Crystal, Space group, System, Method, Remark, Result, experiment
"AlN:Ca,Si (8.33 and 8.33 cat%, respectively), layered hexagonal structure with the layers fixed flat", -, "clamped to the wurtzite phase's (0001) plane at +3% biaxial strain, one quasi-random Al40Ca4Si4N48 cell", DFT (LDA), not checked against measurements, a 3.217 Å; c 4.267 Å, -
CsCl-type LaTl, -, -, DFT-PBEsol, -, lattice constant a 3.919 Å, a = 3.92 Å (B2)
layered hexagonal (held flat) GaN with Zn on 18.8% of the cation sites and compensating vacancies on 6.25% of the N sites, -, "stress-free, one quasi-random Ga39Zn9N45 cell", r2SCAN+rVV10, not checked against measurements, a 3.351 Å; c 4.598 Å, -
orthorhombic dinickel silicide, No. 62, -, DFT-r2SCAN, -, lattice constant a 4.942 Å; b 3.697 Å; lattice constant c 7.008 Å, "a = 4.992 Å (orthorhombic Pnma, Pnma setting, diffraction, on the paper's own axes)"
perovskite SrSnO3, -, "(001) film at 0% biaxial strain, space group Pnma, pseudocubic axes a ≤ b", r2SCAN+rVV10, not checked against measurements, "lattice constant a 4.037 Å; b 4.037 Å; lattice constant c 4.038 Å; V/Z 65.83 Å³; ⟨B–X–B⟩ angle (B = octahedral cation, X = bridging anion) 158.0 deg; largest deviation of α, β or γ from 90° 0.1 deg", -
charge-compensated Gd/Ti co-doped polar orthorhombic HfO2 (Pca2_1) with Gd on 6.25% and Ti on 3.12% of cation sites and vacancies on 1.56% of O sites, -, "stress-free, one quasi-random Hf29Gd2TiO63 cell", DFT-PBEsol, not checked against measurements, a 5.232 Å; lattice parameter b 5.045 Å; c 5.071 Å, -
"calcium- and zirconium-codoped wurtzite GaN, with 8.33% and 8.33% of cation sites occupied, respectively", -, "stress-free, one quasi-random Ga40Ca4Zr4N48 cell", r2SCAN+rVV10, not checked against measurements, a 3.266 Å; c 5.227 Å, -
wurtzite AlN with Zn on 25% of the cation sites and W on 8.33% of the cation sites, -, "stress-free, one quasi-random Al32Zn12W4N48 cell", DFT-PBEsol, not checked against measurements, a 3.177 Å; c 5.085 Å, -
"wurtzite AlN co-doped with 12.5% Mg and 12.5% Zr on the cation sublattice, with the dopants restricted to every other basal plane", -, "stress-free, Al36Mg6Zr6N48 cell", DFT-r2SCAN, not checked against measurements, a 3.203 Å; c 5.074 Å, -
rhombohedral SrCu2Ga, No. 166, -, RPBE, -, hexagonal lattice constant a 4.344 Å; c_hex 16.317 Å, -
antiperovskite Sc3SnC, -, -, DFT-r2SCAN, -, lattice constant a 4.523 Å, a = 4.516 Å (cubic antiperovskite)
"layered hexagonal phase of GaN with a scandium cation fraction of 8.33%, constrained to stay flat", -, "clamped to the wurtzite phase's (0001) plane at +1% biaxial strain, one quasi-random Ga44Sc4N48 cell", DFT-r2SCAN, not checked against measurements, a 3.245 Å; c 4.967 Å, -
HfO2 (polar orthorhombic Pca2₁) doped with Ca on 3.12% of the cation sublattice and charge-balanced by vacancies on 1.56% of O sites, -, "(001) film at +3% biaxial strain, one quasi-random Hf31CaO63 cell", DFT-PBEsol, not checked against measurements, a 5.389 Å; lattice parameter b 5.172 Å; c 4.980 Å, -
tetragonal Li2AuSn2, No. 141, -, DFT-r2SCAN, -, lattice constant a 4.581 Å; lattice constant c 19.763 Å, -
"calcium- and silicon-codoped wurtzite AlN, with 16.7% and 16.7% of cation sites occupied, respectively", -, "(0001) film at +1% biaxial strain, one quasi-random Al32Ca8Si8N48 cell", DFT-r2SCAN, not checked against measurements, a 3.217 Å; c 5.052 Å, -
Gd-doped wurtzite Al0.67Sc0.33N with Gd on 8.33% of cation sites, -, "stress-free, one quasi-random Al28Sc16Gd4N48 cell", DFT-HSE06, not checked against measurements, a 3.329 Å; c 5.046 Å, -
tetragonal La2Cu2In, No. 127, -, DFT-r2SCAN, -, lattice constant a 7.849 Å; lattice constant c 3.943 Å, "a = 7.808, c = 4.001 Å (X-ray diffraction)"
polar orthorhombic (Pca21) HfO2 with Y on 6.25% of the cation sites and compensating vacancies on 1.56% of the O sites, -, "(001) film at -1% biaxial strain, one quasi-random Hf30Y2O63 cell", DFT-PBEsol, not checked against measurements, a 5.189 Å; lattice parameter b 4.983 Å; c 5.105 Å, -
Sn-substituted perovskite SrTiO3 (5 Sn on Ti sites per 8 formula units), -, "one quasi-random cell, stress-free, space group P1, pseudocubic axes a ≤ b ≤ c", r2SCAN+rVV10, not checked against measurements; its symmetry isn't settled, "lattice constant a 3.978 Å; b 3.984 Å; lattice constant c 3.996 Å; V/Z 63.33 Å³; ⟨B–X–B⟩ angle (B = octahedral cation, X = bridging anion) 163.8 deg; largest deviation of α, β or γ from 90° 0.2 deg", -
polar Pca2₁ phase of HfO2 with 6.25 cat.% Ti, -, "(111) film at +2% biaxial strain, one quasi-random Hf30Ti2O64 cell", DFT-r2SCAN, not checked against measurements, a 5.311 Å; lattice parameter b 5.047 Å; c 5.073 Å, -
"cubic rocksalt (B1) GaN with lithium and niobium substituting 12.5% and 12.5% of the cations, respectively", -, "stress-free, one quasi-random Ga36Li6Nb6N48 cell", DFT-PBEsol, not checked against measurements, a 4.262 Å, -
wurtzite Al0.75Sc0.25N with B on 8.33% of the cation sites, -, "(0001) film at -3% biaxial strain, one quasi-random Al32Sc12B4N48 cell", DFT-PBEsol, not checked against measurements, a 3.114 Å; c 5.096 Å, -
"wz-GaN with Sc on 50% of all cation sites, ordered into alternate cation layers along c", -, "stress-free, Ga24Sc24N48 cell", DFT-r2SCAN, -, a 3.366 Å; c 5.252 Å, -
Al-doped rutile TiO2 with 2 Al replacing Ti and 1 O vacancy per 8 formula units, -, "lowest arrangement found, (110) film at +2% biaxial strain, space group Cm, the ideal rutile cell's axes a ≤ b", DFT (LDA), not checked against measurements, "lattice constant a 4.521 Å; b 4.521 Å; lattice constant c 2.986 Å; V/Z 30.52 Å³; largest deviation of α, β or γ from 90° 0.4 deg", -
rutile-phase TiO2 doped substitutionally with 2 La in place of Ti and interstitially with 2 H per 8 formula units, -, "lowest arrangement found, stress-free, space group P-1, the ideal rutile cell's axes a ≤ b", r2SCAN+rVV10, not checked against measurements; the rutile cell is probably only metastable; the rutile cell is partly reconstructed, "lattice constant a 5.052 Å; b 5.326 Å; lattice constant c 3.017 Å; V/Z 39.30 Å³; largest deviation of α, β or γ from 90° 13.9 deg", -
Ruddlesden-Popper Ca2ZrO4, -, "(001) film at -2% biaxial strain, space group Pbca, the ideal Ruddlesden-Popper cell's axes a ≤ b", DFT-PBEsol, not checked against measurements, "lattice constant a 3.961 Å; b 3.961 Å; lattice constant c 12.001 Å; V/Z 94.16 Å³; ⟨B–X–B⟩ angle (B = octahedral cation, X = bridging anion) 145.0 deg", -
(11-20) 180° domain wall in wurtzite Al0.667Sc0.167Y0.167N, -, "the armchair inversion boundary, one random arrangement of 240 sites", r2SCAN+rVV10, -, a-axis length of the single-domain crystal 3.310 Å; c-axis lattice constant of the single-domain state 5.057 Å, -
B19 MoRh, -, -, DFT-PBEsol, the lattice has imaginary phonons at 295 K in one or more functionals, lattice constant a 4.3838 Å; b 2.7219 Å; lattice constant c 4.7772 Å, -
wurtzite-type AlN containing Si at 12.5% of cation sites and charge-balancing cation vacancies at 4.17% of cation sites, -, "stress-free, one quasi-random Al40Si6N48 cell", DFT-r2SCAN, not checked against measurements, a 3.091 Å; c 4.953 Å, -
"layered hexagonal phase of AlN with a chromium cation fraction of 50%, constrained to stay flat", -, "stress-free, one quasi-random Al24Cr24N48 cell", DFT-r2SCAN, not checked against measurements, a 3.382 Å; c 4.132 Å, -
Y-doped wurtzite GaN with Y on 33.3% of cation sites, -, "(0001) film at +1% biaxial strain, one quasi-random Ga32Y16N48 cell", r2SCAN+rVV10, not checked against measurements, a 3.432 Å; c 5.240 Å, -
Y-doped wurtzite AlN with Y on 16.7% of cation sites, -, "(0001) film at +1% biaxial strain, one quasi-random Al40Y8N48 cell", DFT-PBEsol, not checked against measurements, a 3.263 Å; c 5.027 Å, -